Simulation summary

At the DFT (PBEsol) level, Mn2IrCo [C2/m] (+1% biaxial strain in the (001) plane) (remark: not the ground state) shows a mean atomic volume of 11.4 Å³ per atom.
At the DFT (PBE) level, ZrHf3O8 [P2/m, #10] (remark: doubtful) shows a conduction-band effective mass of 0.97 m_e.
According to DFT (PBE), BaSr2MgGe2O8 [P-3m1, #164] (ε_biax = -4.5% in the (0001) plane, all other strains zero) has a conduction-band effective mass of 0.41 m_e.
According to DFT (LDA), a 2D sheet of NbSnS4 has an electronic density of states near the Fermi level (within about 0.2 eV) of 0.474 states/eV per atom.
According to SevenNet-0 (machine-learned potential), Ta2W2CN3 [Imm2, #44] (uniaxially strained by -1.2% along [100]) has a mean atomic volume of 10.8 Å³ per atom.
At the DFT (r2SCAN) level, InAl3Se6 [Cm, #8] shows a mean atomic volume of 23.7 Å³ per atom.
At the DFT (PBE) level, SnGeSiO6 [P2, #3] (remark: doubtful: it includes the strain energy of another functional's geometry) shows a formation energy from the elements of -1.85 eV per atom.
According to GW (G0W0 from PBE), disodium peroxide [Immm, #71] (-3.6% (010) biaxial strain) has a calculated energy band gap of 4.99 eV.
According to DFT (PBEsol), HfZr2TiO8 [C222, #21] (-1% (001) biaxial strain) has a mean atomic volume of 13.3 Å³ per atom.
In experiments on Cu (Fm-3m), the volume is 11.60 Å³/atom (diffraction). According to DFT (PBEsol), hcp Cu [P63/mmc] has a mean atomic volume of 11.5 Å³ per atom.
At the HSEsol level, Ca2TlTaO6 [P4/mmm, #123] shows a calculated energy band gap of 1.04 eV.
According to DFT (PBEsol), AgCo2 [P-3m1, #164] (remark: doubtful: it includes the strain energy of another functional's geometry) has a formation energy from the elements of 0.30 eV per atom.
Experiment gives Pd2B (Pnnm) a volume of 12.47 Å³/atom (diffraction). According to PET-OMat-S (machine-learned potential), Pd2B [I4/mcm, #140] has a mean atomic volume of 12.0 Å³ per atom.
When SnO2 (P42/mnm) is measured, the band gap is 3.6 eV (300 K, optical). At the HSE06@PBE level, rutile tin(IV) oxide shows a calculated energy band gap of 2.75 eV.
According to SevenNet-0 (machine-learned potential), lead silicofluoride [R-3, #148] (-0.5% (10-10) biaxial strain) has a mean atomic volume of 15.6 Å³ per atom.
According to LAK, L12 trinickel silicide (remark: doubtful) has an electronic density of states near the Fermi level (within about 0.2 eV) of 0.516 states/eV per atom.